First-principles data

1. rhombohedral InAl4N5 (R3m, #160): PET-OMat-S (machine-learned potential) energy of formation -1.07 eV/atom
2. LaNiSn2Ge (I4mm): r2SCAN+rVV10 volume 21.9 Å³/atom
3. tetragonal Sr4SbPBr2 (I-4m2, #119): r2SCAN lowest optical phonon at the zone centre (negative if imaginary) 34.58 cm⁻¹, mean electronic relative permittivity 5.440, long-wavelength refractive index (mean over directions) 2.332
4. Hf2TaTi3N6 (R32): HSE06 density of states within about 0.4 eV of the Fermi level 0.278 states/eV per atom
5. Mg3CuGa3Ge2 (P-62m): PBEsol phonon-limited resistivity at 300 K 16.4 μΩ cm
6. tetragonal YPtAuAg (I-4m2, #119): PET-OMat-S (machine-learned potential) lowest optical phonon at the zone centre (negative if imaginary) 85.02 cm⁻¹
7. rhombohedral KNa2Au3SbP (R3m, #160): SOGGA volume 23.8 Å³/atom
8. tetragonal LiCo2GaO4 (I-42m, #121): r2SCAN energy of formation -1.64 eV/atom
9. tetragonal Li2CaTiO4 (I-42m, #121): HSE06 calculated band gap 6.37 eV
10. trigonal AgPd (P3m1, #156): PBEsol volume 15.5 Å³/atom
11. orthorhombic AuSi2P3 (Imm2, #44): r2SCAN volume 19.1 Å³/atom
12. monoclinic PbCd3Se2S2 (C2, #5): PBEsol volume 28.2 Å³/atom
13. tetragonal AgRu7 (P4/mmm, #123), keeping the AgCu7 lattice: LDA density of states within about 0.2 eV of the Fermi level 0.840 states/eV per atom
14. orthorhombic CoPtNi (Imm2, #44): PBEsol+SOC density of states within about 0.2 eV of the Fermi level 0.999 states/eV per atom, largest spin moment on one atom 1.790 μB, largest orbital moment on one atom, in size 0.064 μB
15. trigonal Y2In3Ga3N8 (P3m1, #156): r2SCAN (remark: without LO-TO splitting) top optical phonon 720 cm-1
16. tetragonal Zr2AuCu (P4/mmm, #123): AM05 (remark: doubtful) density of states within about 0.2 eV of the Fermi level 1.176 states/eV per atom
17. tetradymite (Bi2Te2S), strained +1.2% in shear between [11-20] and [0001]: HSE06 calculated smallest direct gap 0.742 eV; vs observed: unstrained Bi2Te2S (R-3m): band gap = 0.22 eV (polycrystal, from the Seebeck coefficient against temperature)
18. rhombohedral Ag3Au3O4 (R-3m, #166): PET-OMat-S (machine-learned potential) volume 17.5 Å³/atom
19. Zn2Sn2SSe2Te (Pmm2): r2SCAN calculated band gap 0.00 eV
20. Ni2C (I4/mcm), at 8 GPa: r2SCAN-L volume 8.5 Å³/atom
21. triclinic CsVSSe2 (P-1, #2): LDA volume 26.7 Å³/atom
22. rhombohedral GaAlN2 (R3m, #160): GW (G0W0 from r2SCAN) calculated smallest direct gap 4.353 eV
23. In3P2Sb (I-4m2): r2SCAN (remark: without LO-TO splitting) top optical phonon 306 cm-1; vs observed: In3P2Sb (alloy, F-43m): highest zone-centre phonon = 295 cm⁻¹ (film, room-temperature Raman scattering)
24. orthorhombic Sr2ZnSi (Amm2, #38): r2SCAN volume 29.7 Å³/atom
25. cubic SrCaAgBi (F-43m, #216): LDA lowest optical phonon at the zone centre (negative if imaginary) 58.08 cm⁻¹
26. trigonal Rb2LiIrBr6 (P-3m1, #164): r2SCAN static permittivity 7.6
27. cubic YAg4Al (F-43m, #216): r2SCAN (remark: doubtful: the average over energy may be far from the value at the Fermi level itself, and can even change the other way) density of states within about 0.2 eV of the Fermi level 0.185 states/eV per atom
28. BaCaMo2N2 (P-4m2): PET-MAD-S 1.6 (machine-learned potential) volume 19.2 Å³/atom
29. Zr5Mo (C2/m): PBEsol elastic Debye temperature 280.5 K
30. Ti2AlC MAX phase: RPA@r2SCAN energy of formation -0.74 eV/atom
31. monoclinic Li4SnSiS6 (Cm, #8): PBEsol lowest optical phonon at the zone centre (negative if imaginary) 73.11 cm⁻¹, mean electronic relative permittivity 4.743, long-wavelength refractive index (mean over directions) 2.178
32. Mg2BN2Br (C2/c): PBEsol+SOC (remark: without LO-TO splitting) top optical phonon 1731 cm-1